[PET-OMAD-S (machine-learned potential)] La3RhAg2In3 (space group P31m), substitutional Sn impurity at the In site, substituted fraction x = 1/9: energy of substitution = -0.68 eV
[r2SCAN+D3(BJ)+SOC] In2SnS (space group I-42d), Sb substituting for Sn, 1 in 8 (remark: doubtful: it includes the strain energy of another functional's geometry): energy of substitution = 0.14 eV
[HSE06] Ba2Pd4SbS7 (space group P1), far configuration (remark: doubtful: the moment doesn't fit the electron count, so bands are partly filled on this k-mesh): calculated E_LUMO − E_HOMO = 0.000 eV, net μ_spin per cell = 1 Bohr magnetons, largest local magnetic moment (spin contribution) = 0.376 Bohr magnetons
[SCAN+rVV10] NbSn2(101) surface (space group I4/mcm), 8.6 Å thick layer (remark: doubtful: it includes the strain energy of another functional's geometry): surface energy γ = 1.22 J m⁻²
[DD-RSH-CAM] CsO (space group Cmce), substitutional S impurity at the O site, substituted fraction x = 1/16: calculated largest spacing between adjacent energy levels near the Fermi level = 4.766 eV, calculated E_LUMO − E_HOMO = 4.766 eV
[HSE06] Ba4AsP(101) surface (space group P4/mmm), 4.4 Å thick layer (remark: doubtful: it includes the strain energy of another functional's geometry): surface energy γ = 0.38 J m⁻²
[HSE06] Ga6Al2P3As5 (space group Pm), neutral As antisite on the Al site (site 1 of 2), supercell size: 32 atoms: calculated largest spacing between adjacent energy levels near the Fermi level = 0.304 eV, calculated E_LUMO − E_HOMO = 0.184 eV
[r2SCAN] Ba3Sc2WO9 (space group P-3m1), neutral O vacancy (next to 1 W), supercell size: 30 atoms: net μ_spin per cell = 0.000 Bohr magnetons
[HISS] Cs2Cu2ZrTe4 (space group C222): calculated largest spacing between adjacent energy levels near the Fermi level = 2.190 eV, calculated E_LUMO − E_HOMO = 2.190 eV
[PBEsol] TaIr (space group Pmma): atomic volume = 15.7 Å³/atom [measured: volume 15.47 Å³/atom (diffraction)]
[HSE06] Mg3Hf2 (space group R-3m), (11-20) surface, 11.1 Å film (remark: doubtful: it includes the strain energy of another functional's geometry): surface energy γ = 1.32 J m⁻²
[rev-vdW-DF2] La2PdIn2(010) surface (space group C2/m), 4.0 Å thick layer: work function Φ = 3.61 eV
[HSE06] Nb2W2CN3 (space group P3m1), substitutional Ti impurity at the Nb site (site 1 of 4), dopant: Ti, 25%: average DOS within approximately ±0.4 eV of the Fermi level = 0.154 states/eV per atom
[LDA] Cd2STe (space group Cm): calculated band gap = 0.00 eV
[PBEsol] FeCo2Pt(100) surface (space group I-4m2), 3.6 Å thick layer: work function Φ = 4.88 eV
[r2SCAN] Cs2BiF6 (space group P-3m1): atomic volume = 20.4 Å³/atom
[EV93] inverse spinel NiFe2O4 (space group Imma), substitutional Co impurity at the Ni site, substituted fraction x = 1/4 (remark: doubtful: the moment doesn't fit the electron count, so bands are partly filled on this k-mesh): net μ_spin per cell = 40.41 Bohr magnetons, largest local magnetic moment (spin contribution) = 3.984 Bohr magnetons
[r2SCAN+SOC] Cu3BiO4 (space group Pm-3n), neutral Bi vacancy, supercell size: 32 atoms: average DOS within approximately ±0.4 eV of the Fermi level = 0.505 states/eV per atom
[HSEsol] Ga4NAs2Sb (space group I-4): calculated largest spacing between adjacent energy levels near the Fermi level = 0.329 eV, calculated E_LUMO − E_HOMO = 0.329 eV
[PBEsol] Ba5Sr4 (space group I4/mmm), neutral Sr vacancy, 27-atom cell: average DOS within approximately ±0.4 eV of the Fermi level = 1.439 states/eV per atom
[r2SCAN] Fe2Pd7 (space group Fmmm), neutral Pd vacancy (next to 4 Fe and 8 Pd), supercell size: 27 atoms: average DOS within approximately ±0.4 eV of the Fermi level = 0.600 states/eV per atom, spin polarisation near the Fermi level = -50.15 %, net μ_spin per cell = 27.09 Bohr magnetons, largest local magnetic moment (spin contribution) = 3.574 Bohr magnetons
[r2SCAN+SOC] wurtzite-stannite Ag2ZnSiS4(110) surface, 10.0 Å thick layer: calculated band gap = 2.37 eV [measured: bulk Ag2ZnSiS4 (monoclinic, Pc): band gap 3.28 eV (direct)]
[r2SCAN+SOC] Hf5ZrC4N2 (space group P3m1), substitutional Cl impurity at the C site (site 1 of 4), substituted fraction x = 1/16 (remark: doubtful: it includes the strain energy of another functional's geometry): energy of substitution = 3.32 eV
[mBEEF] La5Si3O (space group P6_3/mcm), substitutional S impurity at the O site, substituted fraction x = 1/4: average DOS within approximately ±0.4 eV of the Fermi level = 0.540 states/eV per atom